First-principles data

Q: What does PET-OMat-S (machine-learned potential) give for Zr2GeSiS2 (P-4m2) (ε_biax = -0.8% in the (001) plane)?
A: The mean atomic volume is 17.3 A^3/atom.

Task: estimate the GGA-PBEsol result for Mg2LiNaF6 (Amm2) ((100)-plane biaxial strain: +2%, cell clamped out of plane).
Answer: E_strained − E_unstrained 2.523 meV/atom and average in-plane stress (σxx + σyy)/2 (tensile > 0) 2.589 GPa

Q: What does LDA give for RhW (P-6m2)?
A: The mean atomic volume is 14.3 A^3/atom.

Q: What does HSEsol give for HfZrBa2O6 (P4/mmm) (lattice fixed to that of Pb2ZrHfO6)?
A: The computed min. direct gap is 4.985 eV.

Task: estimate the PBE+U result for PdPt15Gd4 (P4/mmm).
Answer: largest local spin magnetic moment μ_spin 6.880 μB

Task: estimate the GGA-PBEsol result for Nb3TaP4 (C2) ((001)-plane biaxial strain: +3%, cell clamped out of plane).
Answer: softest optical mode frequency at q = 0 (negative if unstable) 133.7 cm⁻¹

Task: estimate the LAK result for GeBi2S2Te2 (Cm) (remark: doubtful: it includes the strain energy of another functional's geometry).
Answer: formation energy from the elements -0.10 eV/atom

In experiments on SiO2 (P42/mnm), the optical gap is 8.75 eV (single crystal, 290 K, optical absorption threshold).
Q: What does PBE0@PBE give for SiO2 (P6222)?
A: The computed min. direct gap is 8.403 eV.